Computed values

| Formula | Space group | System | measured | Functional | Remark | Result |
|---|---|---|---|---|---|---|
| ordered Hf₀.₂₅Zr₀.₇₅O₂ | #38 | point defect V_Zr× (site 1 of 2), 24-atom cell | - | DFT-PBEsol | doubtful | total spin magnetic moment of the cell 0.064 μB; largest on-site spin moment 0.046 μB |
| CdCl₂ (cadmium chloride) | #166 | nanosheet, 2 layers | - | r2SCAN+D4 | - | conduction band minimum below the vacuum level 3.88 eV |
| ordered AlP₀.₂₅As₀.₇₅ | #25 | point defect Al_P×, under -2.4% of biaxial strain in the (001) plane, 32-atom cell | - | DFT-HSE06 | doubtful | total spin magnetic moment of the cell 0.001 μB |
| Y₂AlN₃ | #146 | - | - | PET-OMat-S+D3(BJ) (machine-learned potential) | - | enthalpy of formation -1.50 eV/atom |
| rutile zinc fluoride(110) surface | #136 | 13.6 Å film | - | PBE0@PBE | - | valence band maximum below the vacuum level 10.67 eV |
| TaNb2CN2 | Immm | (010) surface, 4.4 Å film | - | DFT-PBE | - | calculated bandgap energy 0.00 eV |
| Hf₂CN | #123 | - | - | SevenNet-l3i5 (machine-learned potential) | - | mean atomic volume 12.1 Å^3/atom |
| ZrTiSi4 | F222 | - | - | DFT (LDA) | - | electronic DOS in a window of about ±0.4 eV centered on the Fermi energy 0.346 states/eV per atom |
| NbBr4 | C2/m | Te substituting for Br (site 3 of 3), 12.5% Te | - | DFT-r2SCAN | - | total spin magnetic moment of the cell 1 μB; largest on-site spin moment 0.417 μB |
| SrNb₃O₆ | #160 | point defect Y_Sr, 1 in 7 | - | vdW-DF-C09 | doubtful: it includes the strain energy of another functional's geometry | substitution energy E_sub -0.37 eV |
| Pt₂Al₃(101̄0) surface | #164 | 3.6 Å film | - | DFT (LDA) | doubtful: it includes the strain energy of another functional's geometry | E_surf 2.39 J/m² |
| Si₃C(112̄0) surface | #160 | 8.2 Å film | - | DFT-PBEsol | - | calculated bandgap energy 0.00 eV |
| ordered Hf₀.₅Zr₀.₅N | #164 | - | - | rev-vdW-DF2 | - | electronic DOS in a window of about ±0.4 eV centered on the Fermi energy 0.261 states/eV per atom |
| Nb₃CN₂ | #139 | - | - | PET-OMat-S (machine-learned potential) | - | bulk modulus K 274 GPa |
| Hf₂SnS₆ | - | point defect V_S× (next to 1 Hf and 2 Sn) in a sheet, 27-atom cell | - | DFT-HSE06 | - | calculated maximum gap around the Fermi energy 1.303 eV; calculated energy gap between occupied and unoccupied states 1.303 eV |
| MgRuN2 | R3m | neutral Mg vacancy, 28-atom cell, from the pure elements | - | SevenNet-0 (machine-learned potential) | - | defect formation energy 2.17 eV |
| ordered Ge₀.₇₅Sn₀.₂₅(110) surface | #12 | 11.9 Å film, hydrogen-capped | - | DFT-r2SCAN | - | conduction band minimum below the vacuum level 3.81 eV |
| hexagonal LaCl3 | P63/m | (0001) surface, 10.8 Å film | - | DFT-PBEsol | - | E_surf 0.40 J/m² |
| Sn3GeI8 | R-3m | - | - | rVV10 | - | calculated bandgap energy 1.55 eV |
| ordered PbS₀.₈Se₀.₂(100) surface | #71 | 8.6 Å film | - | PET-OMAD-S (machine-learned potential) | - | E_surf 0.34 J/m² |
| rock-salt lead selenide | - | point defect Se_Pb×, 32-atom cell, Se-rich | - | DFT (LDA) | doubtful: it includes the strain energy of another functional's geometry | defect formation energy 1.42 eV |
| NiAs-type SnCu | P63/mmc | Zn substituting for Cu, 1 in 16 | - | DFT-PBE | - | electronic DOS in a window of about ±0.4 eV centered on the Fermi energy 0.314 states/eV per atom |
| GeP (germanium phosphide) | #12 | nanosheet, 1 layer | - | PBE+D3(BJ) | - | cleavage energy 0.52 J/m² |
| GeSi₃C₃Sn | #156 | point defect V_C× (site 1 of 3), 32-atom cell, from the pure elements | - | DFT-r2SCAN | - | defect formation energy 2.73 eV |
| GeSiN2S | Cm | - | - | MACE-MPA-0 (machine-learned potential) | - | enthalpy of formation -0.52 eV/atom |
| SnSi₃C₂Ge₂ | #160 | - | - | PET-OMat-S (machine-learned potential) | - | enthalpy of formation 0.38 eV/atom |
| Fe₃Co₁₀Ni | #156 | point defect Cr_Fe (site 2 of 3), 16.7% Cr | - | DFT-PBEsol | - | a-axis length 2.455 Å; c-axis lattice parameter 28.12 Å; mean distance between the dopant and its 12 nearest neighbours 2.435 Å; atomic volume change ΔΩ/Ω0 -0.204 % |
| thenardite (Na2SO4) | Fddd | Cd substituting for Na, 1 in 8 | - | HSE06@PBE | - | calculated maximum gap around the Fermi energy 3.654 eV; calculated energy gap between occupied and unoccupied states 1.021 eV; total spin magnetic moment of the cell 0.992 μB; largest on-site spin moment 0.278 μB |
| CdZnSeTe | P3m1 | neutral Cd-on-Te antisite, 36-atom cell | - | DFT-PBE | - | mean radial shift ⟨Δr⟩ of the defect's first neighbours (negative if inward) 0.092 Å; largest displacement of a host atom 0.137 Å |
| Li₄CaMgSi₂ | #160 | - | - | DFT-PBEsol | - | a-axis length 4.493 Å; c-axis lattice parameter 25.07 Å; ρ 1.686 g/cm³; average nearest-neighbour interatomic distance 2.661 Å; minimum nearest-neighbour distance 2.578 Å |
| cubic zinc sulfide | - | - | volume = 20.51 Å³/atom (diffraction) | Stillinger-Weber (force field) | - | mean atomic volume 19.7 Å^3/atom |
| hcp Co | P63/mmc | Zn substituting for Co, 1 in 36 | - | DFT-PBEsol | - | electronic DOS in a window of about ±0.4 eV centered on the Fermi energy 1.007 states/eV per atom; spin polarisation near the Fermi level -46.07 %; total spin magnetic moment of the cell 54.65 μB; largest on-site spin moment 1.599 μB |